Pd2NiB3 (Cmcm), uniaxially strained by +3% along [010] | CHGNet 0.3.0 (machine-learned potential) | V/N 10 Å^3/atom
Ti3NbC4 (R-3m) | DFT-PBE | calculated density 5.643 g/cc | average nearest-neighbor distance ⟨dNN⟩ 2.181 Å | cell parameter a 3.097 Å | cell length c 30.25 Å | average distance from the Ti site to its 6 nearest neighbors 2.180 Å
CoGa (Pm-3m), lattice parameters set to CoFe values | DFT (LDA) | calculated electronic band gap 0.0 eV
Sr2ScNbO6 (P4/mmm) | TPSS (remark: doubtful: it includes the strain energy of another functional's geometry) | enthalpy of formation -3.1 eV per atom
MgSc6HfO12 (C2), -0.5% biaxial strain in the (001) plane | DFT-PBE (remark: doubtful) | hole effective mass (harmonic mean over directions) 2.977 m0
PdAg2 (Immm), at 6 GPa | DFT-PBE | maximum first-shell Ag–neighbour separation r_max 2.857 Å | ΔV/V -4.548 %
matlockite-type BaFI (P4/nmm), uniaxially strained by -1.5% along [110] | DFT-r2SCAN (remark: doubtful) | hole effective mass (harmonic mean over directions) 1.010 m0
HfZr3O8 (P-4m2) | DFT-PBE | electron effective mass m* 0.88 m0
Na2TaAsO6 (R-3) | DFT (LDA) | hole effective mass (harmonic mean over directions) 2.112 m0
In2GaAlO6 (P-6m2), -0.8% uniaxial strain along [0001] | DFT-PBE | electron effective mass m* 0.22 m0
MnGa (Pm-3m) | DFT (LDA) (remark: not the ground state) | net spin moment 0.0 μB/atom
Li3La (P4/mmm) | DFT-PBEsol | enthalpy of formation 0.3 eV per atom
Sr3Ti2SnO9 (P4/mmm), uniaxially strained by -2.4% along [001] | DFT-PBEsol | V/N 12 Å^3/atom
TaV2MoCN3 (P3m1) | DFT-PBE | cell parameter a 2.849 Å | cell length c 11.09 Å | calculated density 9.219 g/cc | average nearest-neighbor distance ⟨dNN⟩ 2.119 Å
Fe2AlB2 MAB phase, +0.5% isotropic strain within the (100) plane | DFT-PBE | net spin moment 0.5 μB/atom; vs expt.: unstrained Fe2AlB2 (orthorhombic Fe2AlB2 type, Cmmm): saturation moment per atom 0.5 μB (powder, SQUID magnetometry)
VWCrN3 (P3m1) | MACE-MPA-0 (machine-learned potential) | Hill-averaged shear modulus GH 127.0 GPa | isotropic Young's modulus in the Voigt–Reuss–Hill (VRH) scheme 332.6 GPa | elastic stiffness constant C11 494.6 GPa | elastic stiffness constant C12 222.8 GPa | elastic stiffness constant C13 178.7 GPa | elastic stiffness constant C33 468.4 GPa
Pb2HfTiO6 (Pmm2) | DFT-r2SCAN (remark: without LO-TO splitting) | ω_max(Γ) 729 cm-1
SbNbC2, free-standing 2D crystal, lattice parameters set to SbVC2 values | DFT-PBEsol (remark: doubtful) | IP 6.1 eV
LuNbO4 (lutetium niobate) (P-4m2), lattice parameters set to ScNbO4 values | DFT-PBEsol (remark: without LO-TO splitting) | ω_max(Γ) 688 cm-1
MgZnO2 (P-4m2) | GW (G0W0 from PBE) | calculated electronic band gap 3.8 eV; vs expt.: MgZnO2 (alloy, P63mc): band gap 4.5 eV (film)
AgTe (Pnma), -3.6% biaxial strain in the (001) plane | DFT-PBE | hole effective mass (harmonic mean over directions) 0.465 m0 | E(ε) − E(0) 12.90 meV per atom | half-trace of the in-plane stress tensor (compression negative) -2.089 GPa
Zr4C3N (Pm-3m) | DFT-PBEsol | V/N 12 Å^3/atom
NbO2 (niobium dioxide) (C2/m), -1.2% isotropic strain within the (100) plane | DFT-r2SCAN | maximum first-shell Nb–neighbour separation r_max 2.543 Å | out-of-plane strain normal to (100) 1.259 %
cubic perovskite BaMoO3 (Pm-3m), +1% isotropic strain within the (110) plane | rev-vdW-DF2 (remark: doubtful: the k-mesh, or the interpolation on it, may be too coarse) | electronic DOS in a window of about ±0.2 eV centered on the Fermi energy 0.402 states/eV per atom